Computed values

RhCuAl2 (#225) by PBEsol (remark: doubtful) → electron-phonon coupling strength λ 0.538
fluorite-type PtAl2 by PBEsol → electron-phonon coupling strength λ 0.404, electronic MFP λe (T = 300 K) 13.45 nm
δ-AuSn, (11-20) in-plane biaxial strain of +3%, no out-of-plane cell relaxation by PBEsol → electron-phonon coupling strength λ 0.541, electronic MFP λe (T = 300 K) 9.367 nm
face-centered cubic Ir by r2SCAN → electron-phonon coupling strength λ 0.429, electronic MFP λe (T = 300 K) 8.521 nm [experiment: electron–phonon coupling constant = 0.34 (by McMillan's formula)]
CaF2-type CoSi2 by PBEsol → electron-phonon coupling strength λ 0.377, electronic MFP λe (T = 300 K) 10.82 nm
NaTl-type LiZn (#227) by PBEsol → electron-phonon coupling strength λ 0.401, electronic MFP λe (T = 300 K) 12.41 nm
rock-salt LaTe by PBEsol (remark: doubtful) → electron-phonon coupling strength λ 0.434
antiperovskite La3AlN (Pm-3m) by r2SCAN → electron-phonon coupling strength λ 0.378, electronic MFP λe (T = 300 K) 5.948 nm
Ti2RuAl (Fm-3m) by PBEsol (remark: doubtful) → electron-phonon coupling strength λ 0.896, electronic MFP λe (T = 300 K) 1.385 nm
AlB2-type ScB2 (#191), (10-10) in-plane biaxial strain of +1.6%, no out-of-plane cell relaxation by r2SCAN → electron-phonon coupling strength λ 0.335, electronic MFP λe (T = 300 K) 12.09 nm
C15 ZrMo2 (Fd-3m) by r2SCAN → electron-phonon coupling strength λ 0.293, electronic MFP λe (T = 300 K) 9.793 nm
CsCl-type RuSi (#221) by PBEsol → electron-phonon coupling strength λ 0.152, electronic MFP λe (T = 300 K) 42.52 nm
rock-salt ZrN, at a pressure of 7.5 GPa by r2SCAN → electron-phonon coupling strength λ 0.797, electronic MFP λe (T = 300 K) 5.306 nm [experiment: ZrN (Fm-3m) at ambient pressure: electron–phonon coupling constant = 0.6266 (by McMillan's formula)]
B2 W0.5Mo0.5 by r2SCAN → electron-phonon coupling strength λ 0.344, electronic MFP λe (T = 300 K) 14.58 nm
L12-ordered Pt3Cu by PBEsol → electron-phonon coupling strength λ 0.327, electronic MFP λe (T = 300 K) 10.63 nm
B1 HfC, at a pressure of 8 GPa by PBEsol → electron-phonon coupling strength λ 0.168, electronic MFP λe (T = 300 K) 26.98 nm
PtIn2 (Fm-3m) by PBEsol → electron-phonon coupling strength λ 0.322, electronic MFP λe (T = 300 K) 17.18 nm
C54-TiSi2, (001)-plane biaxial strain: +2% by PBEsol → electron-phonon coupling strength λ 0.299, electronic MFP λe (T = 300 K) 11.19 nm
B2 CoAl (#221) by PBEsol → electron-phonon coupling strength λ 0.064, electronic MFP λe (T = 300 K) 63.92 nm
Nb (Im-3m) by r2SCAN → electron-phonon coupling strength λ 1.580, electronic MFP λe (T = 300 K) 2.399 nm [experiment: electron–phonon coupling constant = 1.16 (femtosecond pump-probe reflectivity)]
TiSi (Fm-3m) by r2SCAN (remark: doubtful) → electron-phonon coupling strength λ 0.212, electronic MFP λe (T = 300 K) 10.47 nm
ε-ZrH2 (#139), uniaxially strained by -1.2% along [100] by PBEsol → electron-phonon coupling strength λ 0.200, electronic MFP λe (T = 300 K) 14.65 nm
AlCu3 (#187), lattice fixed to that of NiCu3 by PBEsol (remark: doubtful) → electron-phonon coupling strength λ 0.124
inverse perovskite Sc3InN by PBEsol → electron-phonon coupling strength λ 0.155, electronic MFP λe (T = 300 K) 10.91 nm